{"formula": "Co2ZrY", "sg": "#123", "case": "substitutional W impurity at the Zr site (WZr), site fraction 1/8", "xc": "DFT-PBEsol", "electronic DOS in a window of about ±0.4 eV centered on the Fermi energy [states/eV per atom]": 0.932, "spin polarization around the Fermi energy [%]": -4.50, "total spin magnetic moment of the cell [μB]": 4.082, "maximum site-projected spin moment [μB]": 0.327}
{"formula": "V3Ru4Ni", "sg": "I4/mmm", "xc": "DFT-PBEsol", "formation enthalpy [eV/atom]": -0.19}
{"formula": "MoFe2Pt3", "sg": "P4/mmm", "case": "(110) surface, 3.8 Å film", "xc": "PBEsol+SOC", "magnetic moment per atom [μ_B/atom]": 1.17}
{"formula": "ordered ZrIn0.5Al0.25Ga0.25", "sg": "#123", "xc": "DFT-PBEsol", "theoretical bandgap energy [eV]": 0.00}
{"formula": "ordered InGa0.5Al0.5NP", "sg": "#6", "xc": "PET-OMAD-S (machine-learned potential)", "energy of mixing ΔE_mix (reference states: Ga3AlN2P2 and In3AlN2P2, both in space group R3m) [meV atom⁻¹]": -10.21}
{"formula": "InCo2Ti2", "sg": "#127", "case": "(1 0 1)-oriented surface, film 10.7 angstroms in thickness", "xc": "r²SCAN+rVV10", "workfunction [eV]": 3.83}
{"formula": "AlScGa2O6", "sg": "#146", "xc": "MACE-MPA-0 (machine-learned potential)", "B0 [GPa]": 191}
{"formula": "AuCu3Al2", "sg": "I41/amd", "xc": "DFT-PBEsol", "wavenumber of the lowest-lying optical phonon at the Brillouin zone centre (negative if imaginary) [cm-1]": 60.85}
{"formula": "Cu5Ni", "sg": "#164", "case": "(11-20)-oriented surface, film 5.0 angstroms in thickness", "xc": "HSE12s", "magnetic moment per atom [μ_B/atom]": 0.16}
{"formula": "TiVO4", "sg": "C2/m", "xc": "AM05", "remark": "doubtful: it includes the strain energy of another functional's geometry", "formation enthalpy [eV/atom]": -2.76}
{"formula": "Al3Cu2PtZr3", "sg": "#189", "case": "(10-10)-oriented surface, film 17.0 angstroms in thickness", "xc": "DFT-HSE06", "remark": "doubtful: it includes the strain energy of another functional's geometry", "surface energy [J m⁻²]": 2.18}
{"formula": "nickel tungsten oxide", "sg": "#14", "xc": "PBEsol+DMFT", "theoretical bandgap energy [eV]": 0.96, "experiment": "NiWO4 (P2/c): optical gap = 3.0 eV (from a Tauc plot that assumes an indirect gap, at room temperature, by optical absorption, on a platelet of compacted powder)"}
{"formula": "Al7Mg2Ca3", "case": "(100)-oriented film, thickness ≈ 14 Å, indices referred to the ordered cell, Sn substituted for the outermost Al", "xc": "DFT-PBEsol", "average distance from each atom to its closest neighbor [Å]": 2.889}
{"formula": "Y6Se2S3", "sg": "#12", "case": "substitutional La impurity at the Y site (LaY) (next to 6 S), site fraction 1/18", "xc": "DFT-r2SCAN", "electronic DOS in a window of about ±0.4 eV centered on the Fermi energy [states/eV per atom]": 0.582}
{"formula": "HfZrTaSi6", "sg": "P2", "case": "Nb substituting for Ta, 1 in 4", "xc": "TM", "electronic DOS in a window of about ±0.4 eV centered on the Fermi energy [states/eV per atom]": 0.287}
{"formula": "AgLuTe2", "sg": "#164", "case": "substitutional As impurity at the Te site (AsTe), site fraction 1/18", "xc": "DFT-r2SCAN", "a [Å]": 4.276, "c-axis lattice parameter [Å]": 6.997, "avg. dopant–NN distance (6 neighbors) [Å]": 2.733, "change in average atomic volume [%]": -1.316}
{"formula": "ZnPdRhFe", "sg": "#216", "case": "neutral Zn antisite on the Pd site (ZnPd), 32-atom simulation cell, with respect to the elemental phases", "xc": "DFT-PBEsol", "ΔEf [eV]": 0.64}
{"formula": "PdCeSb", "sg": "#194", "case": "(11-20)-oriented surface, film 4.6 angstroms in thickness", "xc": "DFT-PBEsol", "magnetic moment per atom [μ_B/atom]": 0.33}
{"formula": "Ag6AsPSe8", "sg": "#6", "xc": "DFT-r2SCAN", "me* [m_0]": 0.17}
{"formula": "dimagnesium silicide", "sg": "#129", "case": "(1 0 0)-oriented surface, film 4.1 angstroms in thickness", "xc": "DFT-r2SCAN", "electronic DOS in a window of about ±0.2 eV centered on the Fermi energy [states/eV per atom]": 0.092}
{"formula": "Zn5Hg2Te7", "sg": "#119", "case": "substitutional Cd impurity at the Zn site (CdZn) (site 1 of 3), site fraction 1/10", "xc": "DFT-r2SCAN", "a [Å]": 4.425, "c-axis lattice parameter [Å]": 44.17, "avg. dopant–NN distance (4 neighbors) [Å]": 2.814, "change in average atomic volume [%]": 1.522}
{"formula": "BiAu2Y2", "sg": "#127", "case": "(1 0 0)-oriented surface, film 11.8 angstroms in thickness", "xc": "rev-vdW-DF2", "remark": "doubtful: it includes the strain energy of another functional's geometry", "surface energy [J m⁻²]": 1.20}
{"formula": "Nb2PdSi2", "sg": "P4/mbm", "xc": "DFT-HSE06", "remark": "doubtful: it includes the strain energy of another functional's geometry", "formation enthalpy [eV/atom]": -0.71}
{"formula": "BaAgAuSnSe4", "sg": "C2", "xc": "DFT-HSE06", "a [Å]": 10.34, "b [Å]": 8.490, "c-axis lattice parameter [Å]": 6.997, "ρ_calc [g/cm^3]": 6.147, "average distance from each atom to its closest neighbor [Å]": 2.609, "average bond length from Ba to its 8 closest atoms [Å]": 3.510}
{"formula": "BeZn2Te3", "sg": "P3m1", "xc": "DFT-HSE06", "C44 [GPa]": 25.14, "Poisson's ratio (Voigt–Reuss–Hill average)": 0.268, "vL (polycrystal) [km s⁻¹]": 4.054, "transverse wave speed cT in a polycrystalline solid [km s⁻¹]": 2.284, "Debye temperature from elastic constants [K]": 252.9}
{"formula": "RuU2C2", "sg": "#139", "case": "(0 0 1)-oriented surface, film 6.2 angstroms in thickness", "xc": "DFT-PBEsol", "surface energy [J m⁻²]": 2.19}
{"formula": "BiAg2Pd5", "sg": "#12", "case": "neutral Bi antisite on the Ag site (BiAg), 32-atom simulation cell, with respect to the elemental phases", "xc": "DFT-r2SCAN", "ΔEf [eV]": -0.23}
{"formula": "PtRuHfSi2", "sg": "#119", "case": "(1 0 0)-oriented surface, film 7.9 angstroms in thickness", "xc": "DFT-PBEsol", "electronic DOS in a window of about ±0.2 eV centered on the Fermi energy [states/eV per atom]": 0.665}
{"formula": "WTaS3Se", "case": "freestanding sheet", "xc": "DFT-PBEsol", "electronic DOS in a window of about ±0.4 eV centered on the Fermi energy [states/eV per atom]": 0.458}
{"formula": "ZnCo2Y2", "sg": "#127", "case": "substitutional Li impurity at the Zn site (LiZn), site fraction 1/6", "xc": "PBEsol+DMFT", "largest screened d-shell local moment in the paramagnetic phase [μB]": 0.356, "maximum equal-time d-shell moment [μB]": 1.457}
{"formula": "LaYP2", "sg": "R-3m", "case": "Se substituting for P, 7.14% Se", "xc": "r²SCAN-L", "electronic DOS in a window of about ±0.4 eV centered on the Fermi energy [states/eV per atom]": 0.131}
{"formula": "Ga2Mn2Si", "sg": "#164", "case": "(10-10)-oriented surface, film 10.4 angstroms in thickness", "xc": "DFT-HSE06", "remark": "doubtful: it includes the strain energy of another functional's geometry", "surface energy [J m⁻²]": 0.89}